Calculations on InAl2NAs2 (I-4m2, #119) with PET-OMAD-S (machine-learned potential) yield a bulk elastic modulus of 87 GPa.
Calculations on Ti2AlC MAX phase (external pressure of 15 GPa) with PBEsol yield an average volume per atom of 12.5 Å^3/atom.
Calculations on Ti2RuCu (P4/mmm, #123) with PET-OMAD-S (machine-learned potential) yield a bulk elastic modulus of 160 GPa.
Calculations on bcc vanadium with PBEsol yield a mass density of 6.527 g/cc, an average nearest-neighbor distance ⟨d_NN⟩ of 2.563 Å, a unit-cell parameter a of 2.959 Å and an average of the 8 shortest interatomic distances from the V site of 2.563 Å. As measured, it has a density of 6110 kg/m³ (cubic, 298 K) and a = 3.024 Å (bcc).
Calculations on hcp zinc (P63/mmc, #194) with PBEsol yield an average volume per atom of 14.1 Å^3/atom. Experiment gives it a volume of 15.21 Å³/atom (diffraction).
With r2SCAN+D3(BJ), we obtain for zinc-blende GaN (F-43m) an average volume per atom of 11.6 Å^3/atom. In the lab, GaN (P63mc) shows a volume of 11.52 Å³/atom (diffraction).
With LDA, we obtain for IrRh (P4/mmm) an average volume per atom of 13.6 Å^3/atom.
With PBEsol, we obtain for zinc-blende GaSb (F-43m) an average volume per atom of 28.6 Å^3/atom.